Calculated properties

Calculations on a K$_{2}$HgCl$_{4}$(001) slab in #12 (13.8 Å film) with HSE06 yield an ionization energy of 6.81 eV.
Calculations on scheelite-type ScVO4 in I41/a with HSE06 yield a calculated widest gap near the Fermi level of 4.113 eV and a calculated gap between filled and empty levels of 4.113 eV. As measured, ScVO4 (I41/amd) has an optical gap of 3.49 eV (77 K, lowest band of the luminescence excitation spectrum).
Calculations on Zn$_{3}$SeTe$_{2}$ in #9 with PET-OMat-S (machine-learned potential) yield a shear modulus (Hill average) of 22.25 GPa, a Young's modulus (Hill average) of 57.61 GPa, a Poisson's ratio (Hill average) of 0.294, a longitudinal speed of sound in a polycrystal of 3.782 km/s, a transverse speed of sound in a polycrystal of 2.041 km/s and an elastic Debye temperature of 224.8 K.
With HSE06, we obtain for a substitutional Hg impurity at the Sb site (next to 6 Te) in GeSb$_{4}$STe$_{6}$ in #164 (1 in 16) a calculated widest gap near the Fermi level of 0.506 eV and a calculated gap between filled and empty levels of 0.000 eV.
With optB88-vdW, we obtain for a NP-LaPdSn(001) slab (7.9 Å film) (remark: doubtful: it includes the strain energy of another functional's geometry) a surface energy of 1.33 J/m2.
Calculations on a substitutional Cd impurity at the Sn site in Ti$_{5}$Sn$_{3}$ in #193 (1 in 12) with r2SCAN yield a density of states within about 0.4 eV of the Fermi level of 0.838 states/eV per atom.
Calculations on a TiNb$_{2}$(001) slab in #139 (9.6 Å film) with MACE-MPA-0 (machine-learned potential) yield a surface energy of 2.18 J/m2.
Calculations on Mg$_{3}$Hf$_{2}$TiN$_{6}$ in #12 with HSEsol yield a calculated smallest direct gap of 1.966 eV and a hole mass (harmonic mean over directions) of 0.435 m_e.
Calculations on a substitutional Ge impurity at the Ga site (14-fold site) in YRuGa$_{3}$ in #221 (1 in 18) with r2SCAN yield a substitution energy of -0.29 eV.
With r2SCAN, we obtain for the (100) surface of ScPtPdZn in I-4m2 (4.1 Å film) a work function of 3.80 eV.
Calculations on the (010) surface of MgCdSe2 in Cm (4.3 Å film) with LDA yield an ionization energy of 6.33 eV.
With HSE12s, we obtain for a PdAg$_{4}$Zn$_{5}$(110) slab in #123 (8.8 Å film) a density of states within about 0.2 eV of the Fermi level of 0.290 states/eV per atom.
Calculations on an InGa$_{4}$AlSb$_{6}$(010) slab in #8 (6.5 Å film) with PET-MAD-S 1.6 (machine-learned potential) yield a surface energy of 0.50 J/m2.
With vdW-DF-C09, we obtain for TaTiCo$_{6}$ in #25 a calculated band gap of 0.00 eV.
With r2SCAN, we obtain for a BaRh$_{2}$In(11-20) slab in #166 (11.5 Å film) a surface energy of 0.97 J/m2.
Calculations on Sc4RhPd2In in R-3m with r2SCAN yield a density of states within about 0.4 eV of the Fermi level of 0.583 states/eV per atom.
Calculations on the (001) surface of B19 MoRh in Pmma (9.6 Å film) with HSE06 yield a work function of 4.81 eV.
With HSE06, we obtain for the neutral S vacancy (site 2 of 2) in Y$_{8}$As$_{3}$PS$_{4}$ in #166 (32-atom cell, from the pure elements) (remark: doubtful: it includes the strain energy of another functional's geometry) a defect formation energy of 4.59 eV.
Calculations on Zn substituting for Ga (site 1 of 3) in Ga3AlP2Sb2 in R3m (1 in 12) with SOGGA yield a density of states within about 0.4 eV of the Fermi level of 0.111 states/eV per atom.
With PET-OMat-S (machine-learned potential), we obtain for a substitutional Se impurity at the In site in wurtzite indium arsenide in #186 (1 in 18) a substitution energy of 1.92 eV.
Calculations on Au$_{4}$Ag$_{3}$ in #71 with HSE06 yield a calculated band gap of 0.00 eV.
Calculations on a substitutional Co impurity at the Pt site (next to 12 Pt) in Pt$_{7}$Cu in #225 (1 in 28) with PBEsol (remark: doubtful) yield a net spin moment of the cell of 3.513 μB.
With HSE06, we obtain for a (100) film of Zr$_{2}$ZnIn (about 11 Å thick ({110} on the underlying tetragonal axes)) a density of states within about 0.2 eV of the Fermi level of 0.741 states/eV per atom.
With rMS-RPBEl, we obtain for As substituting for Si in Nb5Si3 in P63/mcm (1 in 12) a density of states within about 0.4 eV of the Fermi level of 0.609 states/eV per atom.